DFT results

GGA-PBE run on B1 AlN, Mg at the Al position, site fraction 1/16 (remark: doubtful: it includes the strain energy of another functional's geometry) finished: substitution energy = 2.29 eV
HSE06@PBE run on baddeleyite-type NbNO(010) surface, t_film = 5.0 Å finished: electron affinity = 1.91 eV
HSE06@PBE run on alpha-GeSe (space group Pnma, No. 62), sheet, number of layers: 4 finished: ionization energy = 4.80 eV; vs measured: GeSe (orthorhombic layered, Pnma): ionisation energy 5.48 eV (XPS)
LDA run on FeSbO4 (space group Cmmm, No. 65) finished: theoretical widest gap near the Fermi level = 0.260 eV, theoretical gap between filled and empty levels = 0.260 eV
GGA-PBE run on Ge2Sn(10-11) surface (space group P-3m1, No. 164), H-terminated 3.5 Å slab finished: distance between the film's outermost nuclei other than H = 0.935 Å, shortest distance between two atoms other than H = 2.484 Å
PBE+D3(BJ) run on GaAlNP(11-20) surface (space group R3m, No. 160), t_film = 7.1 Å finished: ionization energy = 5.30 eV
optB88-vdW run on HfReSi (space group P31m, No. 157), neutral Si vacancy (9-fold site), 27-atom supercell, referenced to the pure elements (remark: doubtful: it includes the strain energy of another functional's geometry) finished: formation energy = 3.82 eV
GGA-PBE run on Li2AgP(0001) surface (space group P6_3/mmc, No. 194), t_film = 3.8 Å finished: surface energy = 0.46 J/m2
SevenNet-0 (machine-learned potential) run on SnO2 (space group P42/nmc) finished: volume = 12.0 Å³/atom; vs measured: SnO2 (P42/mnm): volume 11.91 Å³/atom (diffraction)
SevenNet-l3i5 (machine-learned potential) run on Ca3BN3(110) surface (space group P4/mmm, No. 123), t_film = 7.6 Å finished: surface energy = 0.54 J/m2
optB88-vdW run on InGaAs2 (space group P3m1), (11-20) surface, 4.2 Å film (remark: doubtful: it includes the strain energy of another functional's geometry) finished: surface energy = 0.50 J/m2
MACE-MPA-0 (machine-learned potential) run on HfTaNbC3 (space group I4mm, No. 107) finished: elastic constant C44 = 185.7 GPa, Poisson's ratio (Hill average) = 0.230, longitudinal speed of sound in a polycrystal = 7.241 km/s, transverse speed of sound in a polycrystal = 4.287 km/s, elastic Debye temperature = 623.1 K
HSE06@PBE run on GaSe (space group P-6m2, No. 187), sheet, number of layers: 2 finished: ionization energy = 5.82 eV; vs measured: GaSe (P-6m2): ionisation energy 5.4 eV (ultraviolet photoemission in ultrahigh vacuum)
GLLB-SC run on WMoS2Se2 (space group Cm) finished: hole mass (harmonic mean over directions) = 0.803 m_e
r²SCAN run on FeB-type TiSi(001) surface, t_film = 9.9 Å finished: surface energy = 2.58 J/m2
SCAN run on diamond-cubic Ge (space group Fd-3m, No. 227), neutral vacancy, supercell of 54 atoms (remark: doubtful) finished: density of states within about 0.4 eV of the Fermi level = 0.134 states/eV per atom
GGA-PBEsol run on AgAl(11-20) surface (space group R-3m, No. 166), t_film = 5.8 Å finished: mean distance to the nearest neighbour = 2.635 Å, distance between the film's outermost nuclei = 4.218 Å, shortest distance between two atoms = 2.621 Å
r2SCAN+D3(BJ) run on InGa4Al3Sb4As4 (space group Pm, No. 6) (remark: doubtful: it includes the strain energy of another functional's geometry) finished: energy of mixing from InGa4Al3As8 and InGa4Al3Sb8 in the Pm structure = 34.01 meV/atom
PBE+U run on VNbO4 (space group I4_1md, No. 109) finished: largest spin moment on one atom = 1.803 μB
LDA run on CoNi3Si8 (space group Pmmm, No. 47), neutral Ni vacancy (site 2 of 2), 24-atom supercell, referenced to the pure elements finished: formation energy = 2.68 eV
revPBE+D3 run on chalcopyrite CuInSe2 (space group I-42d), (110) surface, 6.1 Å film finished: ionization energy = 5.00 eV; vs measured: CuInSe2 (I-42d): ionisation energy 5.65 eV (single crystal, (011) face, photoelectron spectroscopy)
r²SCAN run on CaLaCu4Ge4 (space group C2/m, No. 12) finished: density of states within about 0.4 eV of the Fermi level = 0.315 states/eV per atom
PET-OMat-S (machine-learned potential) run on InGa2AsP2 (space group Cc, No. 9) finished: shear modulus (Hill average) = 38.64 GPa, Young's modulus (Hill average) = 96.35 GPa, highest zone-centre vibration of the computed cell = 343.4 cm⁻¹, energy of mixing from Ga3AsP2 and In3AsP2 in the Cc structure = 14.54 meV/atom, Poisson's ratio (Hill average) = 0.247, Vickers hardness (empirical estimate) = 5.834 GPa
GGA-PBE run on HfZrTi2Se8 (space group Pm, No. 6), neutral Hf on the Ti site (site 2 of 2), supercell of 24 atoms finished: mean outward shift of the defect site's first shell of neighbours = 0.067 Å, largest shift of a host atom = 0.101 Å